Simulation summary

SrZnO2 (space group No. 62) by DFT-HSE06 => computed smallest direct gap 3.85 eV, bandgap calculated with spin–orbit coupling (SOC) 3.85 eV; vs experimental value: SrZnO2 (Pnma): band gap = 3.95 eV (nanostructure, optical absorption edge)
Sr2Ag3RuO6 (space group No. 12) by DFT-HSE06 => computed smallest direct gap 1.96 eV
CsKGeTeS2 (space group No. 12) by DFT-HSE06 => computed smallest direct gap 2.64 eV, bandgap calculated with spin–orbit coupling (SOC) 2.32 eV, computed direct gap E_g,dir with spin-orbit coupling included 2.46 eV
C32H22O2 (space group P-1) by DFT-HSE06 => computed smallest direct gap 1.98 eV, bandgap calculated with spin–orbit coupling (SOC) 1.94 eV